Compound  Symmetry  Functional  Cell volume per atom [Å³/atom]  measured
rhombohedral AlScN2  R-3m  r2SCAN  11.4  -
monoclinic KGeClF2  P2_1/m  r2SCAN+rVV10  21.1  -
InTe  P-3m1  r2SCAN+rVV10  35.7  InTe (Fm-3m): volume 29.22 Å³/atom (diffraction)
rhombohedral NbYbN2  R-3m  r2SCAN  11.8  -